Simulation summary

Formula; Symmetry; System; Theory; Result; lab value
TaNb2CN2; C2; -; GGA-PBEsol; "cell parameter a 6.422 angstrom; lattice parameter b 5.128 angstrom; cell parameter along the c axis 4.114 angstrom; ρ_calc 10.40 g/cm3; average nearest-neighbour interatomic distance 2.221 angstrom; conventional-cell β 106.4 deg"; -
Mo1 Se1 Te3 W1; #156; -; rev-vdW-DF2; "cell parameter a 3.477 angstrom; cell parameter along the c axis 13.81 angstrom; ρ_calc 8.517 g/cm3; average nearest-neighbour interatomic distance 2.675 angstrom; minimum distance from Se to its nearest neighbors 2.569 angstrom; maximum first-shell Se–neighbour separation r_max 2.569 angstrom"; -
Co1 Ga5 Tb1; #123; -; GGA-PBE; "cell parameter a 4.236 angstrom; cell parameter along the c axis 6.800 angstrom; ρ_calc 7.708 g/cm3; average nearest-neighbour interatomic distance 2.626 angstrom; minimum distance from Co to its nearest neighbors 2.482 angstrom; maximum first-shell Co–neighbour separation r_max 2.482 angstrom"; a = 4.217, c = 6.809 Å (HoCoGa5 type)
As4 Fe2 Hg1 O14; #2; -; PBE+U; "cell parameter a 5.129 angstrom; lattice parameter b 7.244 angstrom; cell parameter along the c axis 8.384 angstrom"; -
fcc palladium; -; -; GGA-PBE; "cell parameter a 3.941 angstrom; ρ_calc 11.54 g/cm3; average nearest-neighbour interatomic distance 2.787 angstrom; shortest distance between palladium and a neighbouring atom 2.787 angstrom"; a = 3.89 Å (fcc, 298 K), density = 12 g/cm³ (cubic, 293 K)
Fe3Ni4; C2/m; -2% biaxial strain in the (100) plane; GGA-PBE; "cell parameter a 11.05 angstrom; lattice parameter b 2.476 angstrom; cell parameter along the c axis 6.063 angstrom; ρ_calc 8.624 g/cm3; average nearest-neighbour interatomic distance 2.465 angstrom; minimum distance from Fe to its nearest neighbors 2.464 angstrom"; -
Mo1 Re1 S4; #8; under biaxial strain of +1% in the (100) plane; PBE+D3(BJ); "cell parameter a 12.06 angstrom; lattice parameter b 3.150 angstrom; cell parameter along the c axis 5.515 angstrom; ρ_calc 6.582 g/cm3; average nearest-neighbour interatomic distance 2.388 angstrom; minimum distance from Mo to its nearest neighbors 2.399 angstrom"; -
Bi4 Br1 N1 O4; #12; -4.5% uniaxial strain parallel to [010]; GGA-PBEsol; "cell parameter a 11.96 angstrom; lattice parameter b 3.434 angstrom; cell parameter along the c axis 8.684 angstrom; ρ_calc 9.391 g/cm3; average nearest-neighbour interatomic distance 2.293 angstrom; minimum distance from O to its nearest neighbors 2.168 angstrom"; -
In6 La1 Ni3; #59; -; GGA-PBE; "cell parameter a 4.412 angstrom; lattice parameter b 7.654 angstrom; cell parameter along the c axis 12.20 angstrom"; a = 4.388, b = 7.574, c = 12.11 Å (on the paper's own axes)
calcium carbonate (CaCO₃); #62; -; GGA-PBE; "cell parameter a 6.668 angstrom; lattice parameter b 8.506 angstrom; cell parameter along the c axis 4.535 angstrom; ρ_calc 2.585 g/cm3; average nearest-neighbour interatomic distance 1.512 angstrom"; a = 5.743, b = 4.962, c = 7.969 Å (diffraction, on the paper's own axes), density = 2.93 g/cm³ (aragonite, specific gravity)
hexagonal GeSb2Te4; R-3m; -; GGA-PBE; "cell parameter a 4.326 angstrom; cell parameter along the c axis 39.37 angstrom; ρ_calc 6.453 g/cm3; average nearest-neighbour interatomic distance 3.023 angstrom"; a = 4.25, c = 41 Å (selected-area electron diffraction), density = 6.467 g/cm³ (stable, layered, calculated from lattice parameters)
Ni1 Re4 Zr9; #194; -; GGA-PBE; "cell parameter a 8.652 angstrom; cell parameter along the c axis 8.574 angstrom"; -